formula	space group	case	theory	remark	result	expt.
GeSc₄Se₇	P3̄m1, no. 164	-	TASK	-	average electron effective mass 1.03 m_e	-
CdMg₄O₆Zn	C2, no. 5	-1% [010] uniaxial strain	PET-MAD-S 1.6 (machine-learned potential)	-	average volume per atom 10.0 A^3/atom	-
CrMn₆Ti₅	Immm, no. 71	-3% [010] uniaxial strain	BEEF-vdW	-	density of states within about 0.4 eV of the Fermi energy 0.968 states/eV per atom	-
CdPb₄S₄Te	I4/m, no. 87	-	LDA	doubtful: it includes the strain energy of another functional's geometry	formation energy per atom -0.57 eV/atom	-
Mo₂PtSe₂Te₄	P6̄m2, no. 187	under biaxial strain of +1% in the (0001) plane	MS-PBEl	-	density of states within about 0.2 eV of the Fermi energy 0.354 states/eV per atom	-
In2Al4As3Bi3	P3m1	-	PET-OMAD-S+D3(BJ) (machine-learned potential)	-	bulk elastic modulus 52 GPa	-
Br₂Ga	C2/m, no. 12	external pressure of 3 GPa	SOGGA11	-	hole conductivity effective mass (directional harmonic mean) 0.870 m_e; median optical excitation energy 6.839 eV	-
CaO₆SZr	P312, no. 149	-	HSE06	-	theoretical direct band gap 4.256 eV	-
Ru3PtNi2	Pmma	-	HSE06	doubtful: it includes the strain energy of another functional's geometry	formation energy per atom 0.26 eV/atom	-
Ca₂MnN₃	P1̄, no. 2	-	WC	-	net magnetic moment μ 0.00 Bohr magnetons per atom	-
Ba₄ISbTe₂	P2, no. 3	-	r2SCAN	-	formation energy per atom -1.92 eV/atom	-
FePtPdCo	I-4m2	-	EAM (force field)	-	stiffness matrix element C44 96.97 GPa; Poisson's ratio (Voigt–Reuss–Hill average) 0.372; longitudinal wave velocity of the polycrystalline aggregate 4.657 km/s; transverse sound velocity vt of the polycrystalline aggregate 2.101 km/s; Debye characteristic temperature from elastic data 300.4 K	-
SrRuO3	I4/mcm	-	BEEF-vdW	-	net magnetic moment μ 0.40 Bohr magnetons per atom	SrRuO3 (orthorhombic distorted perovskite (GdFeO3 type), Pnma): saturation moment per atom 0.28 μB (high-field magnetization)
CCoSc	P4₂/mmc, no. 131	magnetic ordering: ferromagnetic	WC	doubtful: it includes the strain energy of another functional's geometry	formation energy per atom -0.42 eV/atom	-
F₆IrNa₂	P3̄1m, no. 162	external pressure of 5 GPa	r2SCAN	-	average volume per atom 12.2 A^3/atom	-
Ag₃C₆FeN₆	P3̄1m, no. 162	-	PBEsol	-	formation energy per atom 0.44 eV/atom	-
CaFe₄Sb₁₂ skutterudite	-	magnetic ordering: ferromagnetic	PBEsol	-	a 9.064 angstrom; crystallographic density Dx 7.691 g/cm3; mean nearest-neighbour (NN) spacing 2.569 angstrom	CaFe4Sb12 (filled skutterudite, Im-3): a = 9.162 Å
AsMnSrZn	P4/nmm, no. 129	-	PBEsol+DMFT	-	largest persistent d-electron local moment in the paramagnet 2.477 μ_B; instantaneous d-shell moment (maximum over sites) 2.953 μ_B	-
GeSi5	C222	+3% biaxial strain in the (001) plane, other dimensions held	SG4	-	theoretical direct band gap 0.306 eV	-
AlBi₂O₆Ru	R3̄, no. 148	-	rSCAN	-	net magnetic moment μ 0.10 Bohr magnetons per atom	-
BaCl₄Sn	P4/mmm, no. 123	-	PET-MAD-S 1.6 (machine-learned potential)	-	Hill shear modulus 11.17 GPa; VRH-averaged elastic modulus E 30.54 GPa; stiffness matrix element C11 55.39 GPa; stiffness matrix element C12 34.25 GPa; stiffness matrix element C13 24.05 GPa; stiffness matrix element C33 68.63 GPa	-
BrF₆Na	R3̄m, no. 166	-	HSE06	doubtful: two programs disagree under PBEsol	average distance from the Na site to its 12 nearest neighbors 3.047 angstrom	-
spinel Co₃Se₄	Fd3̄m, no. 227	-	PBEsol	-	lowest optical-branch frequency at the BZ center (negative for an imaginary mode) 94.59 cm^-1	-
Ca3Cu2O4Cl2	I4/mmm	-1% biaxial strain in the (100) plane	PBEsol	-	theoretical Eg 0.00 eV	unstrained Ca3Cu2O4Cl2 (I4/mmm): band gap 1.4 eV (single crystal, 77 K, scanning tunnelling spectroscopy)
Ru2CoSi	F-43m	-	HSEsol	doubtful: the cell is unstable against strain in DFT	bulk elastic modulus 240 GPa	-
C₃In₆N₂	R3̄m, no. 166	-	MACE-MPA-0 (machine-learned potential)	-	formation energy per atom 0.66 eV/atom	-
Au₂Zr₃	I4/mmm, no. 139	-	r2SCAN	-	theoretical Eg 0.00 eV	-
AgNiPt	Imma, no. 74	external pressure of 4.5 GPa	r2SCAN	-	net magnetic moment μ 0.30 Bohr magnetons per atom	-
TiCoNiAl	F-43m	-	PBEsol+SOC	doubtful	net magnetic moment μ 0.18 Bohr magnetons per atom	-
B₂CoFe	Amm2, no. 38	-	optB86b-vdW	-	density of states within about 0.2 eV of the Fermi energy 0.681 states/eV per atom; mean Fermi velocity ⟨vF⟩ 1.968 10⁵ m/s; near-EF spin polarization -27.58 %; highest spin moment of any atom 0.810 μ_B	-
B2 RuV	-	-	PBEsol	-	average volume per atom 13.2 A^3/atom	volume 13.37 Å³/atom (diffraction)
CdClSbSe₂	C2/m, no. 12	-	PBEsol	doubtful	static relative permittivity 37.0	-